DFT results

crystal	symmetry	case	functional	remark	result	experiment
(11-20)-oriented Pb<sub>3</sub>Sn<sub>2</sub>S<sub>2</sub>Se<sub>3</sub> surface	R3m	thickness t = 4.2 Å	PBEsol	-	computed min. direct gap 1.343 eV	-
AlB<sub>2</sub>P<sub>2</sub>As	C2	N<sub>P</sub> (next to 2 Al and 2 B), 1/12 substitution	PBEsol	-	ΔE<sub>sub</sub> 0.1 eV	-
(110)-oriented intermetallic PdAu<sub>4</sub>Ag<sub>4</sub> surface	I4/mmm	thickness t = 12.2 Å	MACE-MPA-0 (machine-learned potential)	-	surface formation energy 0.9 J m⁻²	-
Mn3Re3Cd2Ge4	Cmmm	-	PBEsol	-	volume 17 Å3/atom	-
CoNiCu2	P-6m2	-	PBEsol	-	electronic density of states near the Fermi level (within about 0.2 eV) 0.955 states/eV per atom; Fermi-surface average of v<sub>F</sub> 3.008 10⁵ m/s; spin polarization near the Fermi level -50.39 %; polycrystalline shear modulus in the Voigt-Reuss-Hill approximation 76.63 GPa; E<sub>VRH</sub> 203.5 GPa; elastic stiffness constant C<sub>11</sub> 329.3 GPa	-
(110)-oriented zinc-blende BP surface	-	thickness t = 14.4 Å	HSE06	-	computed E<sub>g</sub> 1.2 eV	bulk BP (F-43m): band gap 2.0 eV (300 K)
cubic ReO3	Pm-3m	As substituting for O, 1 in 24	r2SCAN	-	lattice parameter a 3.740 Å; average distance from the dopant site to its 2 nearest neighbors 2.231 Å; volumetric strain based on volume per atom -0.533 %	-
(100)-oriented Sn<sub>5</sub>SSe<sub>4</sub> surface	I4/mmm	thickness t = 8.4 Å	PBEsol	-	average nearest-neighbor distance ⟨d<sub>NN</sub>⟩ 2.733 Å; extent of the slab's atomic coordinates along the surface normal 7.844 Å; minimum interatomic distance 2.636 Å	-
InSbSe<sub>3</sub>	Pnma	-	PBEsol	-	computed E<sub>g</sub> 0.9 eV	band gap 0.92 eV (optical measurement)
rhodium gallium selenide (RhGaSe<sub>3</sub>)	P2<sub>1</sub>/m	atomically thin sheet, 3 ML	HSE06+D3	-	computed min. direct gap 1.733 eV	-
Sr<sub>2</sub>InSbO<sub>6</sub>	C2/m	F<sub>O</sub> (3-fold site), 1/18 substitution	r2SCAN	-	ΔE<sub>sub</sub> 0.1 eV	-
NiAs-type TiS	-	N<sub>S</sub>, 1/18 substitution	r²SCAN+D3(BJ)	-	electronic density of states near the Fermi level (within about 0.4 eV) 0.594 states/eV per atom	-
intermetallic HfTi<sub>5</sub>Ga<sub>6</sub>	Immm	-	r2SCAN	-	lattice parameter a 3.994 Å; lattice parameter b 7.952 Å; lattice constant c 12.01 Å	-
calcium copper fluoride (Ca<sub>2</sub>CuF<sub>8</sub>)	C2/m	(100) surface plane, thickness t = 4.4 Å	PBEsol+D3(BJ)	-	computed E<sub>g</sub> 0.4 eV	-
(11-20)-oriented intermetallic YNi<sub>4</sub>Ga<sub>2</sub>Al surface	R-3m	thickness t = 10.0 Å	r2SCAN	-	surface formation energy 1.7 J m⁻²	-
magnesium zinc selenide (MgZnSe<sub>2</sub>)	I-42d	(110) surface plane, thickness t = 6.2 Å	HSE06	-	electron affinity (EA) 3.2 eV	-
AuCu5Zn2	Pbam	Ag substituting for Au, 1 in 4	HSE06	-	electronic density of states near the Fermi level (within about 0.4 eV) 0.224 states/eV per atom	-
antarcticite (CaH<sub>12</sub>O<sub>6</sub>Cl<sub>2</sub>)	-	S<sub>O</sub> (3-fold site), 1/12 substitution	PBEsol	-	ΔE<sub>sub</sub> 3.3 eV	-
strontium iridium gold carbide (Sr<sub>2</sub>IrAuC)	P4/mmm	P<sub>C</sub>, 1/6 substitution	r²SCAN+SOC	doubtful: it includes the strain energy of another functional's geometry	ΔE<sub>sub</sub> -0.9 eV	-
(110)-oriented intermetallic Y<sub>3</sub>Ru<sub>2</sub>Zn surface	P4/mmm	thickness t = 4.8 Å	r²SCAN+SOC	doubtful: it includes the strain energy of another functional's geometry	surface formation energy 1.3 J m⁻²	-
ScPoBr	Pmmn	atomically thin sheet, 1 monolayer	BEEF-vdW	-	computed min. direct gap 0.576 eV	-
In<sub>2</sub>SeS	Pmn2<sub>1</sub>	-	rVV10	-	B<sub>0</sub> 29 GPa	-
Hg<sub>4</sub>S<sub>2</sub>SeTe	Pmm2	neutral Hg<sub>Te</sub>, 32-atom host supercell, chemical potentials taken from the elemental phases	SevenNet-0 (machine-learned potential)	-	formation energy E<sub>f</sub> 0.7 eV	-
iron aluminum germanide (Fe<sub>2</sub>AlGe)	P4/mmm	-	HSE06	-	electronic density of states near the Fermi level (within about 0.4 eV) 0.296 states/eV per atom; spin polarization near the Fermi level -67.21 %; maximum local spin moment 0.468 μB	-
Zn<sub>2</sub>SSe	Pm	P<sub>Se</sub> (site 2 of 4), 1/8 substitution	LDA	doubtful: it includes the strain energy of another functional's geometry	ΔE<sub>sub</sub> 1.8 eV	-
TiSiO<sub>4</sub>	P-42<sub>1</sub>m	neutral O<sub>i</sub>, simulation box of 48 atoms	r²SCAN0	-	computed maximum gap around the Fermi energy 4.681 eV; computed energy gap between occupied and unoccupied states 4.681 eV	-
(11-20)-oriented BaCdOPo surface	P6<sub>3</sub>mc	thickness t = 4.5 Å	HSE06	-	computed min. direct gap 2.795 eV	-
titanium zirconium carbide (Ti<sub>4</sub>Zr<sub>2</sub>C<sub>5</sub>)	R-3m	neutral V<sub>Ti</sub> (site 1 of 2), simulation box of 33 atoms	r²SCAN+SOC	-	electronic density of states near the Fermi level (within about 0.4 eV) 0.418 states/eV per atom	-
W<sub>2</sub>GeSi<sub>3</sub>	Immm	-	SevenNet-l3i5 (machine-learned potential)	without LO-TO splitting	highest optical phonon frequency at Γ 462 cm⁻¹	-
CaCu8As4	I4/m	(101) surface, 7.1 Å film	optPBE-vdW	doubtful: it includes the strain energy of another functional's geometry	surface formation energy 0.9 J m⁻²	-
AlGa<sub>3</sub>S<sub>4</sub>F<sub>4</sub>	P3m1	-	rVV10	-	B<sub>0</sub> 38 GPa	-
intermetallic La<sub>3</sub>InGa	Fmmm	-	LDA	-	electronic density of states near the Fermi level (within about 0.4 eV) 0.862 states/eV per atom	-